inverse perovskite Sr3GeO (Pnma): theory against experiment

Volume
- calculated, HSEsol: 24.96 Å³/atom
- calculated, CHGNet 0.3.0+D3(BJ) (machine-learned potential): 25.53 Å³/atom
- calculated, PET-OMat-S+D3(BJ) (machine-learned potential): 25.47 Å³/atom
- calculated, hybrid DFT (HSE06): 25.82 Å³/atom
- calculated, DFT (PBE): 26.3 Å³/atom
- calculated, MACE-MPA-0 (machine-learned potential): 25.88 Å³/atom
- calculated, DFT (r2SCAN): 25.79 Å³/atom
- calculated, PBE0: 25.8 Å³/atom
- calculated, DFT (PBEsol): 25.22 Å³/atom
- calculated, DFT-LDA: 24.31 Å³/atom
- calculated, PET-OMAD-S (machine-learned potential): 25.03 Å³/atom
- calculated, r2SCAN+rVV10: 25.42 Å³/atom
- calculated, r2SCAN+D3(BJ)-ATM: 25.45 Å³/atom
- measured: 25.73 Å³/atom (diffraction)